Computed values

| Compound | Symmetry | System | measured | Functional | V/N [Å³ per atom] |
|---|---|---|---|---|---|
| hexagonal MoP | - | - | volume = 14.35 Å³/atom (diffraction) | r2SCAN+D3(BJ)-ATM | 14.3 |
| rhombohedral N2 S6 V1 | R3 | - | - | r2SCAN+D3(BJ) | 17.1 |
| monoclinic C6 F1 I2 N3 O6 | C2 | -1% uniaxial strain along [001] | - | r2SCAN+D3(BJ) | 16.2 |
| α-quartz GeO₂ | - | -2% uniaxial strain along [0001] | unstrained GeO2 (P3121): volume = 13.54 Å³/atom (298 K, diffraction) | AM05 | 13.5 |
| rhombohedral Bi1 K1 Se1 Te1 | R3m | - | - | rVV10 | 34.4 |
| tetragonal Al5 Cu2 Ni2 Rh1 | P4mm | - | - | r2SCAN meta-GGA | 12.5 |
| monoclinic Au1 Co3 Hf4 | Pm | - | - | SevenNet-l3i5 (machine-learned potential) | 17.1 |
| monoclinic Bi1 In2 Ni2 Pd2 Sb1 | Pm | - | - | r2SCAN meta-GGA | 19.3 |
| Fe4PtNi | P6/mmm | +1% biaxial strain in the (0001) plane | - | DFT (PBEsol) | 11.6 |
| trigonal B2 In1 N4 Sc1 | P3m1 | - | - | r2SCAN meta-GGA | 10.3 |
| tetragonal Ca1 O4 Sb2 | I4/mmm | - | - | SCAN | 14.9 |
| 2H-CuGaO₂ | - | - | CuGaO2 (R-3m): volume = 11.32 Å³/atom (diffraction) | PET-MAD-S 1.6 (machine-learned potential) | 10.9 |
| tetragonal As1 Li1 Mn1 | P4/nmm | -1% biaxial strain in the (100) plane | unstrained As1 Li1 Mn1 (P4/nmm): volume = 18.72 Å³/atom (diffraction) | DFT (PBEsol) | 16.4 |
| tetragonal La2 Pt3 Rh1 Sn4 | P4̄m2 | at 4 GPa | - | BLYP | 23.5 |
| tetragonal Al1 Ir6 Zr1 | P4/mmm | - | - | r2SCAN meta-GGA | 14.8 |
| monoclinic F6 N1 O2 P1 | C2/m | at 2 GPa | - | r2SCAN+D3(BJ) | 10.6 |